First-principles data

VNbLi2Te4 (space group P-6m2) / PBEsol (remark: without LO-TO splitting) / highest-frequency Γ mode without LO–TO splitting 337 cm^-1
Ag2SnGeSi2P6 (space group P1), P1 order with 57% unlike pairs / r²SCAN (remark: doubtful: the gap is so narrow that the bands may be crossed or inverted) / calculated band gap 0.04 eV
Mn5Ta4Ti (space group P4/mmm) / r²SCAN / bulk modulus B0 239 GPa
C6H17BiN2O5 (space group P-1) / rVV10 / bulk modulus B0 15 GPa
CuAu-ordered GaInP2 (space group P-4m2), -2.4% biaxial strain parallel to (001) / GFN1-xTB (tight binding) / energy difference ΔE with respect to the unstrained lattice 8.731 meV atom⁻¹ / average of the two in-plane principal stresses (tension taken as positive) -2.474 GPa
C8H26Al2N4 (space group P-1), +1% biaxial strain parallel to (001) / r2SCANh / calculated band gap 4.85 eV
GaAuS2 (space group I-42d) / HSE06 / calculated band gap 1.07 eV
Gd2C (space group R-3m), uniaxial strain ε = -2% along [0001] / PBEsol+U / net spin moment 5.15 μ_B/atom; vs measured: unstrained Gd2C (anti-CdCl2-type layered rhombohedral, R-3m): saturation moment per atom = 5.2 μB (single crystal, 2 K, vibrating sample magnetometry)
TaV2C (space group Cmcm) / MACE-MPA-0 (machine-learned potential) / min. optical phonon freq. at Γ (imag. as negative) 88.62 cm^-1
Ir4VMg3 (space group R-3m) / PBEsol / mean density of states in a window of roughly ±0.2 eV centred on EF 0.400 states/eV per atom
Co12Mo2WTa (space group P-6m2), -2% biaxial strain parallel to (0001) / r²SCAN / mean density of states in a window of roughly ±0.4 eV centred on EF 0.654 states/eV per atom / spin polarisation in the vicinity of the Fermi level -11.83 % / maximum local spin moment 0.823 Bohr magnetons / energy difference ΔE with respect to the unstrained lattice 17.83 meV atom⁻¹ / average of the two in-plane principal stresses (tension taken as positive) -12.73 GPa
PdLi4 (space group Immm) / BEEF-vdW / average volume per atom 16.1 Å³ per atom
In5SbS4Te5 (space group P3m1), in the Bi5SbS4Te5 lattice / r2SCAN+D3(BJ) / average distance from each atom to its closest neighbor 2.837 angstrom / mean radius of the first coordination shell around the indium site 2.827 angstrom
GaNiCuTi (space group F-43m) / PET-OMat-S (machine-learned potential) / E_form -0.41 eV atom⁻¹
Ni5Ti (space group Cmmm) / PBEsol / Debye temperature from elastic wave velocities 497.0 K
Mn3Fe2Pd (space group P3m1) / AM05 (remark: not the ground state) / net spin moment 2.68 μ_B/atom